DFT results

Calculations on GaB2P3 in P3m1 with MACE-MPA-0 (machine-learned potential) yield an elastic modulus C$_{44}$ of 33.35 GPa, a ν (Hill average) of 0.315, a theoretical Vickers hardness (H$_{v}$, empirical model) of 6.980 GPa, a polycrystalline longitudinal sound velocity of 6.910 km s⁻¹, a v$_{t}$ (polycrystal) of 3.591 km s⁻¹ and a Debye temperature from elastic wave velocities of 493.8 K.
Calculations on a nanosheet of Mo$_{2}$SSe$_{3}$ (uniaxial strain of +1.6% parallel to the shortest primitive vector) with LDA yield a calculated band gap of 1.6 eV.
With PBEsol, we obtain for hexagonal CrGe$_{3}$La in P6$_{3}$/mmc (under biaxial strain of -3% in the (0001) plane) a volume per atom of 18 Å³/atom. When unstrained CrGe3La (P63/mmc) is measured, the volume is 19.20 Å³/atom (295 K, diffraction).
Calculations on orthorhombic S$_{2}$SiTi in Pmm2 with rev-vdW-DF2 yield a density of states at the Fermi level of 0.172 states/eV per atom and an avg. Fermi velocity v$_{F}$ of 3.986 10⁵ m/s.
With LDA, we obtain for CsCl-type CoFe an E$_{f}$ of 0.0 eV per atom.
With PBE+D3(BJ), we obtain for AlPS4 in P-42c (+3% biaxial strain in the (001) plane) a volume per atom of 24 Å³/atom. Experimentally, unstrained AlPS4 (P222) has a volume of 23.99 Å³/atom (diffraction).
Calculations on monoclinic Mo$_{4}$S$_{5}$Se$_{3}$ in Pm with HSE06@PBE yield a calculated E$_{g}$^dir of 1.651 eV.
With MACE-MPA-0 (machine-learned potential), we obtain for trigonal Cd$_{3}$SSe$_{2}$ in P$\bar{3}$m1 a VRH shear modulus G of 27.33 GPa, an aggregate Young's modulus Y (VRH) of 71.40 GPa, an elastic modulus C$_{11}$ of 95.96 GPa, an elastic modulus C$_{12}$ of 42.74 GPa, an elastic modulus C$_{13}$ of 44.66 GPa and an elastic modulus C$_{33}$ of 96.66 GPa.
Calculations on orthorhombic Ti$_{2}$W$_{5}$ in Fmmm with PET-OMAD-S (machine-learned potential) yield an E$_{f}$ of 0.0 eV per atom.
With SevenNet-0 (machine-learned potential), we obtain for tetragonal Be$_{4}$CdS$_{5}$ in I$\bar{4}$m2 an elastic modulus C$_{44}$ of 28.65 GPa, a ν (Hill average) of 0.325, a polycrystalline longitudinal sound velocity of 6.247 km s⁻¹, a v$_{t}$ (polycrystal) of 3.178 km s⁻¹ and a Debye temperature from elastic wave velocities of 417.5 K.
With rigid-ion Morse (force field), we obtain for pyrite-type germanium dioxide (pressure: 12 GPa) a volume per atom of 9 Å³/atom. Measurements on GeO2 (P42/mnm) at ambient pressure find a volume of 9.22 Å³/atom (diffraction).
Calculations on trigonal Br$_{2}$CsRb in P$\bar{3}$m1 with B3PW91 yield a calculated band gap of 6.1 eV.
Calculations on ordered AlTe0.5Se0.25S0.25 in Pm, #6 with PBE yield a calculated band gap of 1.5 eV.
With PBEsol, we obtain for β-Ge3N4 in P63/m an electron effective mass m* of 0.23 m_0.
Calculations on W3ReS4Se4 in P3m1 (+2% biaxial strain parallel to (0001), zero out-of-plane strain) with GFN1-xTB (tight binding) yield an electronic density of states near the Fermi level (within about 0.4 eV) of 0.225 states/eV per atom.
With PBE, we obtain for orthorhombic Cd$_{2}$MgSSe$_{2}$ in Imm2 a lattice parameter a of 4.260 Å, a b-axis lattice constant of 12.80 Å, a cell parameter along the c axis of 6.003 Å, a volumetric mass density of 4.456 g/cc, an avg. NN distance r$_{NN}$ of 2.553 Å and a minimum distance from Se to its nearest neighbors of 2.595 Å.